First-principles data

formula, space group, functional, remark, result, observed
Cr2V, No. 139, r2SCAN meta-GGA, -, electronic density of states near the Fermi level (within about 0.4 eV) 0.601 states/eV per atom, -
UPS, P4/nmm, PBEsol+SOC, doubtful, total magnetic moment per atom 0.43 μB per atom, "saturation moment per atom 0.3433 μB (single crystal, 20 K, vibrating-sample magnetometry)"